First-principles data

Calculations on gamma-tellurium(IV) oxide (uniaxial strain ε = +1% along [001]) with DSH+SOC yield an absorption edge at α = 10 μm⁻¹ of 5.615 eV, a 589 nm reflectivity of 11.71 %, an index of refraction at 589 nm of 2.041, an extinction coefficient k at 589 nm of 0.000, an index of refraction at 193 nm of 2.696 and an extinction coefficient k at 193 nm of 0.963. In the lab, unstrained TeO2 (P41212) shows a refractive index of 2.35.
Calculations on orthorhombic ordered Mg$_{0.75}$Hg$_{0.25}$Se$_{0.5}$Te$_{0.5}$ (space group Amm2) with PBEsol yield an absorption edge at α = 10 μm⁻¹ of 2.113 eV, a 589 nm reflectivity of 26.93 %, an index of refraction at 589 nm of 3.082, an extinction coefficient k at 589 nm of 0.457, an index of refraction at 193 nm of 1.864 and an extinction coefficient k at 193 nm of 2.281.
With r2SCAN, we obtain for ScAl6GaN8 (space group P3m1) (+3.6% uniaxial strain along [0001], other dimensions held) an absorption edge at α = 10 μm⁻¹ of 4.108 eV, a 589 nm reflectivity of 14.82 %, an index of refraction at 589 nm of 2.252, an extinction coefficient k at 589 nm of 0.000, an index of refraction at 193 nm of 2.722 and an extinction coefficient k at 193 nm of 0.780.
Calculations on rhombohedral SiNH$_6$F (space group R3m) (at 1 GPa) with rev-vdW-DF2 yield an absorption edge at α = 10 μm⁻¹ of 6.449 eV, a 589 nm reflectivity of 5.807 %, an index of refraction at 589 nm of 1.635, an extinction coefficient k at 589 nm of 0.000, an index of refraction at 193 nm of 2.148 and an extinction coefficient k at 193 nm of 0.142.
Calculations on tetragonal VIn$_2$AsO$_8$ (space group I-4) with TASK yield an absorption edge at α = 10 μm⁻¹ of 3.732 eV, a 589 nm reflectivity of 13.68 %, an index of refraction at 589 nm of 2.174, an extinction coefficient k at 589 nm of 0.000, an index of refraction at 193 nm of 2.196 and an extinction coefficient k at 193 nm of 0.844.
Calculations on monoclinic Be$_2$CdS$_3$ (space group Cc) with PBEsol yield an absorption edge at α = 10 μm⁻¹ of 3.738 eV, a 589 nm reflectivity of 20.34 %, an index of refraction at 589 nm of 2.643, an extinction coefficient k at 589 nm of 0.000, an index of refraction at 193 nm of 2.987 and an extinction coefficient k at 193 nm of 2.178.
With HSE06, we obtain for monoclinic magnesium ditantalate (space group C2/m) (same cell size and shape as MgV$_2$O$_6$) an absorption edge at α = 10 μm⁻¹ of 6.424 eV, a 589 nm reflectivity of 9.966 %, an index of refraction at 589 nm of 1.923, an extinction coefficient k at 589 nm of 0.000, an index of refraction at 193 nm of 2.588 and an extinction coefficient k at 193 nm of 0.147. In experiments on unstrained MgTa2O6 (P42/mnm), the refractive index is 2.18 (along c, direct focusing in a polarizing microscope).
Calculations on Mg4SSe2Te (space group C2) with evGW@r²SCAN yield an absorption edge at α = 10 μm⁻¹ of 5.341 eV, a 589 nm reflectivity of 12.24 %, an index of refraction at 589 nm of 2.076, an extinction coefficient k at 589 nm of 0.000, an index of refraction at 193 nm of 3.124 and an extinction coefficient k at 193 nm of 1.076.
With mBEEF, we obtain for wolframite indium orthotantalate (space group P2/c) (biaxially strained by +2% in the (010) plane) an absorption edge at α = 10 μm⁻¹ of 4.493 eV, a 589 nm reflectivity of 14.13 %, an index of refraction at 589 nm of 2.205, an extinction coefficient k at 589 nm of 0.000, an index of refraction at 193 nm of 2.074 and an extinction coefficient k at 193 nm of 1.450.
With r²SCAN+D3(BJ), we obtain for AuCl3 (space group P21/c) (+2.25% biaxial strain in the (001) plane) an absorption edge at α = 10 μm⁻¹ of 1.905 eV, a 589 nm reflectivity of 27.35 %, an index of refraction at 589 nm of 2.800, an extinction coefficient k at 589 nm of 0.988, an index of refraction at 193 nm of 1.690 and an extinction coefficient k at 193 nm of 0.471.
Calculations on α-selenious anhydride with rev-vdW-DF2 yield an absorption edge at α = 10 μm⁻¹ of 3.759 eV, a 589 nm reflectivity of 16.22 %, an index of refraction at 589 nm of 2.348, an extinction coefficient k at 589 nm of 0.000, an index of refraction at 193 nm of 1.539 and an extinction coefficient k at 193 nm of 1.427. Experimentally, it has a refractive index of 1.76 (at 589 nm).
With BEEF-vdW, we obtain for rhombohedral Sn$_2$RbCsO$_3$ (space group R-3m) an absorption edge at α = 10 μm⁻¹ of 2.633 eV, a 589 nm reflectivity of 17.06 %, an index of refraction at 589 nm of 2.371, an extinction coefficient k at 589 nm of 0.266, an index of refraction at 193 nm of 1.546 and an extinction coefficient k at 193 nm of 0.805.